B8P6SbAs (space group Amm2) (uniaxial strain ∥ [001]: -1.2%) was studied in GFN1-xTB (tight binding), where its calculated smallest valence-to-conduction band gap at the same k-point equals 1.536 eV.
CsPbSiO3F (space group P-6m2) (in the CsPbCO3F lattice) was studied in WC, where its calculated smallest valence-to-conduction band gap at the same k-point equals 3.402 eV.
CN (space group Pnnm) (at 8 GPa) was studied in DFT (PBEsol), where its hole conductivity effective mass (directional harmonic mean) equals 0.670 m₀.
Within PET-OMat-S (machine-learned potential), PtZn2Ga (space group P63/mmc) is found to have an elastic stiffness constant C44 of 28.40 GPa, a Poisson's ratio (Voigt–Reuss–Hill average) of 0.349, a longitudinal wave velocity of the polycrystalline aggregate of 4.018 km s⁻¹, a transverse sound velocity vt of the polycrystalline aggregate of 1.933 km s⁻¹ and a Debye temperature ΘD from the average sound velocity of 255.6 K.
Within r2SCAN meta-GGA, PdAuBi2 (space group P-3m1) (at 2 GPa) is found to have an elastic stiffness constant C13 of 73.79 GPa, an elastic stiffness constant C33 of 160.2 GPa, an elastic stiffness constant C44 of 27.07 GPa, a Poisson's ratio (Voigt–Reuss–Hill average) of 0.392, a longitudinal wave velocity of the polycrystalline aggregate of 3.212 km s⁻¹ and a transverse sound velocity vt of the polycrystalline aggregate of 1.356 km s⁻¹.
Within r2SCAN meta-GGA, ordered Si0.5Ge0.125Sn0.375 (space group P3m1) ((0001) biaxial strain, ε = +0.8%) is found to have a density of states within about 0.2 eV of the Fermi energy of 0.022 states/eV per atom, an E_strain of 1.520 meV/atom and a mean in-plane stress (negative in compression) of 1.226 GPa.
Experiment gives TiSe2 (P-3m1) a volume of 21.60 Å³/atom (diffraction). titanium diselenide (space group Pbcn) was studied in rSCAN, where its V/N equals 22 Å³ per atom.
Within PET-OMat-S (machine-learned potential), Co3Si (space group Cmcm) is found to have a V/N of 11 Å³ per atom.
Within HSE06+D3(BJ), C10H24N2O4 (space group C2/m) (remark: doubtful) is found to have a hole conductivity effective mass (directional harmonic mean) of 4.851 m₀.
Cd2Al3GaS8 (space group C2) was studied in HSE06 hybrid DFT, where its calculated bandgap equals 3.8 eV.
Mn3Co5 (space group Pmm2) ((001) biaxial strain, ε = +4.5%) was studied in MEAM (force field), where its V/N equals 12 Å³ per atom.
InAl5NAs5 (space group P3m1) was studied in DFT (PBEsol), where its formation energy equals -0.3 eV atom⁻¹.
Within r2SCAN meta-GGA, NiAu (space group Pm-3m) (on the lattice of PdAu) is found to have an average nearest-neighbor distance ⟨dNN⟩ of 2.768 angstrom and a mean bond length between the Ni site and its 8 nearest neighbours of 2.768 angstrom.
ZrNb2Pt (space group Ama2) was studied in HSE06 hybrid DFT, where its density of states within about 0.2 eV of the Fermi energy equals 0.415 states/eV per atom.
HfAuGa (space group P-62m) was studied in r2SCAN meta-GGA, where its formation energy equals -0.5 eV atom⁻¹.
GePtS2Te2 (space group P-3m1) (in the GeSnS2Te2 lattice) was studied in r²SCAN+rVV10, where its average nearest-neighbor distance ⟨dNN⟩ equals 2.579 angstrom and its mean bond length between the Pt site and its 6 nearest neighbours equals 2.654 angstrom.
Lu2Sc3Ga2N7 (space group I4mm) was studied in r2SCAN meta-GGA, where its electron effective mass m* equals 0.22 m₀.
ordered MnTa0.5Nb0.5O4 (space group P2) was studied in SevenNet-0 (machine-learned potential), where its V/N equals 11 Å³ per atom.
Y4PSe2O (space group P2/m) was studied in DFT (PBEsol), where its formation energy equals -2.0 eV atom⁻¹.
LiZnIn2 (space group R-3m) was studied in DFT (PBEsol) (remark: without LO-TO splitting), where its ω_max(Γ) equals 331 1/cm.
Ba2In7Sn (space group P-4m2) (uniaxial strain ∥ [110]: -1%) was studied in r2SCAN meta-GGA, where its a equals 5.060 angstrom, its lattice parameter c equals 11.91 angstrom, its volumetric mass density equals 6.518 g/cm^3, its average nearest-neighbor distance ⟨dNN⟩ equals 3.087 angstrom, its shortest bond length from Sn to its first coordination sphere equals 2.976 angstrom and its longest Sn bond length in the first coordination shell equals 2.976 angstrom.
ordered In0.75Ga0.25Te0.25Se0.5S0.25 (space group Pm) was studied in HSE06+D3, where its a equals 6.911 angstrom, its cell length b equals 4.008 angstrom, its lattice parameter c equals 8.866 angstrom, its volumetric mass density equals 5.122 g/cm^3 and its average nearest-neighbor distance ⟨dNN⟩ equals 2.549 angstrom.
Within vdW-DF-C09, CaScIrPt (space group Amm2) (remark: doubtful) is found to have a density of states within about 0.2 eV of the Fermi energy of 0.399 states/eV per atom and a mean Fermi velocity ⟨vF⟩ of 5.051 10⁵ m/s.
Within r²SCAN+D3(BJ), perfluoronaphthalene (C10F8) is found to have a volumetric mass density of 2.090 g/cm^3, an average nearest-neighbor distance ⟨dNN⟩ of 1.339 angstrom, an a of 8.957 angstrom, a cell length b of 6.120 angstrom, a lattice parameter c of 8.724 angstrom and a lattice parameter β (conventional cell) of 115.3 degrees.
Experiment gives unstrained CsErCdTe3 (Cmcm) a volume of 36.59 Å³/atom (293 K, diffraction). Within SevenNet-l3i5 (machine-learned potential), CsErCdTe3 (space group Cmcm) (uniaxial strain ∥ [001]: -0.75%) is found to have a V/N of 39 Å³ per atom.
Ga4As3Bi (space group P-43m) was studied in HSE06 hybrid DFT, where its calculated bandgap equals 0.3 eV.
Within HSE06+D3, He (space group Fm-3m) (at 4.5 GPa) (remark: doubtful: two programs disagree under rVV10) is found to have a V/N of 8 Å³ per atom.
In the lab, unstrained Co2MnGa (cubic Heusler, Fm-3m) shows a saturation moment per atom of 1.01 μB. Heusler Co2MnGa (space group Fm-3m) ((001) biaxial strain, ε∥ = +3.6%, ε⊥ = 0) was studied in DFT (PBEsol), where its net spin moment equals 1.0 μB/atom.
Cd2Zn3Ga3 (space group R32) ((0001) biaxial strain, ε = +3%) was studied in r2SCAN meta-GGA, where its calculated bandgap equals 0.0 eV.
Within r2SCAN meta-GGA, Ni3Pd3InSn (space group Pm) is found to have a V/N of 14 Å³ per atom.
Within DFT (PBEsol), Na4K2I5Cl (space group C2/m) (+3.6% [010]/[001] shear strain) is found to have an electron effective mass m* of 0.30 m₀.
Within HSE06+D3, BClBrI (space group P21/m) is found to have a shortest bond length from Cl to its first coordination sphere of 1.728 angstrom and a longest Cl bond length in the first coordination shell of 1.728 angstrom.